Formula  Symmetry  System  Method  Remark  Result  experiment
strontium gold gallium antimonide (Sr2Au3Ga4Sb)  C222  point defect In(Ga) (site 1 of 3), 1/12 substitution  PBEsol  -  substitution energy 0.18 eV  -
hafnium zirconium oxide (Hf2Zr2O)  P4/mmm  neutral point defect V(Hf) (14-fold site), simulation box of 40 atoms  r2SCAN  -  density of states within about 0.4 eV of the Fermi level 0.773 states/eV per atom  -
Y2SbTe(110) surface  P4/mmm  12.2-Å-thick slab  HSE06  doubtful  work function 3.13 eV  -
FrCs3H4O4  P1  -  PET-MAD-S 1.6 (machine-learned potential)  -  shear modulus (Hill average) 12.28 GPa; Young's modulus (Hill average) 30.92 GPa; highest zone-centre vibration of the computed cell 3588 cm⁻¹; energy of mixing from FrHO and CsHO in the Cmc21 structure 6.995 meV/atom; Poisson's ratio (Hill average) 0.260; longitudinal speed of sound in a polycrystal 2.732 km/s  -
intermetallic CaScGa  P4/nmm  -  HISS  doubtful: the average over energy may be far from the value at the Fermi level itself, and can even change the other way  density of states within about 0.4 eV of the Fermi level 0.327 states/eV per atom  -
BeTlSbCl6  P3  sheet, 1 layer  r2SCAN+rVV10  -  mean electron effective mass 5.61 m_e  -
HfTa4C5  I4/m  -  PBEsol  without LO-TO splitting  highest zone-center phonon frequency 658 cm-1  -
Zr2TaS5Te  Cm  -  rVV10  -  bulk modulus 34 GPa  -
YIrGa  Pnma  (001) surface, 11.5 Å film  HSE06  -  work function 2.94 eV  -
magnesium gold bismuth telluride (MgAuBiTe3)  P2_1/m  (110) surface, 7.8-Å-thick slab  HSE06  -  electron affinity 3.80 eV  -
tantalum vanadium molybdenum carbide (TaVMoC2)  R3m  (11-20) surface, 6.0-Å-thick slab  HSE06  -  computed band gap 0.00 eV  -
yttrium aluminum oxide (Y4Al2O)  -  film, in (100) orientation,, roughly 11 angstroms thick, using the ordered phase's crystallographic axes  r2SCAN  -  density of states within about 0.2 eV of the Fermi level 0.724 states/eV per atom  -
V10Mo  C2/m  (100) surface, 5.3 Å film  PBEsol  -  density of states within about 0.2 eV of the Fermi level 1.532 states/eV per atom  -
europium nickel silicide (EuNiSi2)  Cmcm  (001) surface, 8.0-Å-thick slab  HSE06  not the ground state; doubtful: it includes the strain energy of another functional's geometry  surface energy 1.24 J/m2  -
palladium tin selenide (PdSnSe4)  C2/m  -  r2SCAN+D3(BJ)  doubtful: the gap is so narrow that the bands may be crossed or inverted  computed band gap 0.13 eV  -
intermetallic HfTa4Ir5(110) surface  P4/mmm  6.1-Å-thick slab  PET-OMat-S (machine-learned potential)  -  surface energy 2.47 J/m2  -
barium lanthanum ruthenium oxide (Ba2LaRuO6)  P-1  -  HISS  not the ground state  computed widest gap near the Fermi level 3.241 eV; computed gap between filled and empty levels 3.241 eV; largest spin moment on one atom 2.016 μB  ordered moment 1.96 μB (powder, for Ru, neutron diffraction)
CoSi4  I4/mmm  Pd substituting for Co, 1 in 5  AM05  doubtful: it includes the strain energy of another functional's geometry  substitution energy 1.62 eV  -
yttrium neptunium antimonide (Y3NpSb4)  Pm-3m  -  PBEsol  -  transverse speed of sound in a polycrystal 2.154 km/s; elastic Debye temperature 234.0 K  -
lanthanum molybdenum oxide (La2MoO6)  I4_1/acd  point defect Na(Mo), 1/4 substitution  r2SCAN  -  substitution energy 11.86 eV  -
intermetallic MgPtPd4(010) surface  Cmmm  5.8-Å-thick slab  PBEsol  -  density of states within about 0.2 eV of the Fermi level 1.192 states/eV per atom  -
lithium silver ruthenium oxide (LiAg3Ru2O6)  C2/m  point defect Al(Ru), 1/6 substitution  r2SCAN  doubtful: two programs disagree under PBEsol  density of states within about 0.4 eV of the Fermi level 0.188 states/eV per atom; net spin moment of the cell 11 μB; largest spin moment on one atom 1.426 μB  -
Ag2Cu  P3m1  Zn substituting for Ag (site 3 of 6), 1 in 24  r2SCAN  -  substitution energy -0.14 eV  -
titanium vanadium nitride (Ti4VN4)  I4/m  (001) surface, 4.2-Å-thick slab  vdW-DF-C09  doubtful: it includes the strain energy of another functional's geometry  surface energy 2.16 J/m2  -
VMo3N4  P-6m2  -  PET-OMAD-S (machine-learned potential)  -  shear modulus (Hill average) 154.9 GPa; Young's modulus (Hill average) 401.2 GPa; elastic constant C11 515.9 GPa; elastic constant C12 190.8 GPa; elastic constant C13 230.6 GPa; elastic constant C33 624.2 GPa  -
intermetallic Ru3Rh(100) surface  Imm2  8.1-Å-thick slab  HSE06  doubtful: it includes the strain energy of another functional's geometry  surface energy 3.52 J/m2  -
magnesium cadmium zinc sulfide (MgCd6ZnS8)  P-42m  neutral point defect Mg(Cd) (site 1 of 3), simulation box of 32 atoms  PBEsol  -  computed widest gap near the Fermi level 1.474 eV; computed gap between filled and empty levels 1.474 eV  -
Cs2RuF2I4  I4/mmm  -  optB88-vdW  -  net magnetic moment 0.22 μB/atom  -
B3N2P  I-4m2  -  HSE06  -  mean electron effective mass 0.41 m_e  -
intermetallic Y3Sn7(100) surface  Cmmm  6.5-Å-thick slab  HSE06  doubtful: it includes the strain energy of another functional's geometry  surface energy 0.91 J/m2  -
Zr2AuC  Cmcm  (100) surface, 8.1 Å film  PBEsol  -  density of states within about 0.2 eV of the Fermi level 0.676 states/eV per atom  -
Sb4Te3  R-3m  point defect Ta(Sb) (6-fold site), 1/16 substitution  r2SCAN  -  lattice constant a 4.302 Å; mean distance from the doped site to its 6 nearest neighbours 2.850 Å; change in volume per atom -0.830 %  -